Calculated properties

Crystal	Symmetry	System	Method	Remark	Bulk modulus [GPa]	experimental value
HfSnO₄	No. 65	-	MACE-MPA-0 (machine-learned potential)	-	187	-
TiWO5	Pmc21	-	SevenNet-0 (machine-learned potential)	-	15	-
Ag₂CoSn	No. 6	-	MACE-MPA-0 (machine-learned potential)	-	77	-
ordered GeS₀.₅Se₀.₅	No. 166	-	PET-OMat-S (machine-learned potential)	-	58	-
indium nitride	No. 194	-	DFT-LDA	-	169	InN (P63mc): bulk modulus = 125.5 GPa (powder, x-ray diffraction in a diamond-anvil cell)
InB₃N₄	No. 215	-	MACE-MPA-0 (machine-learned potential)	-	229	-
SnTi2SiO8	Cmm2	-	SevenNet-0+D3(BJ) (machine-learned potential)	-	222	-
GeSi₃C₃Sn	No. 8	-	PET-OMAD-S (machine-learned potential)	-	140	-
gallium antimonide-I	-	-	PBEsol+D3(BJ)	-	57	bulk modulus = 56 GPa (zincblende)
zinc hexafluorozirconate	No. 225	keeping the NiZrF₆ lattice	DFT (PBE)	-	91	-
Zr	Fm-3m	-	DFT (PBEsol)	-	96	Zr (hcp, P63/mmc): bulk modulus = 89.8 GPa (polycrystal, 298 K)
MnFe₂Co₄Ni₅	No. 25	-	MEAM (force field)	-	196	-
Lu₄Bi₃P	No. 221	keeping the Lu₄Sb₃P lattice	DFT (PBEsol)	-	85	-
NaBiTe₂	No. 160	-	PET-OMat-S (machine-learned potential)	doubtful: it relaxed to a cell whose proportions differ from the given one's by over 8%	16	-
fcc nickel	-	-	DFT (PBE)	-	195	bulk modulus = 177 GPa (polycrystal, 293 K, soft)
germanium-II	-	-	DFT (PBEsol)	-	79	Ge (Fd-3m): bulk modulus = 77 GPa (298 K)
AlNb	P4/mmm	on the lattice of AlMn	DFT (PBE)	-	335	-
LiNi₂Sn	No. 225	keeping the MnNi₂Sn lattice	PET-OMat-S (machine-learned potential)	-	97	-
ordered HfSi₀.₇₅Ge₀.₂₅	No. 10	-	PET-OMat-S (machine-learned potential)	-	118	-
Sc3BBi	Pm-3m	-	r2SCAN+rVV10	doubtful: differences from other cells or methods may come from unequal k-meshes, smearings or other settings	84	-
aluminum nitride	No. 194	-	r2SCAN+D3(BJ)	-	268	AlN (wurtzite, P63mc): bulk modulus = 207.9 GPa
WTi₃Te₈	No. 187	-	rVV10	-	36	-
Pd₃Hg	No. 221	-	DFT (PBE)	-	142	-
FeIrCdPb	No. 99	-	SevenNet-l3i5 (machine-learned potential)	-	127	-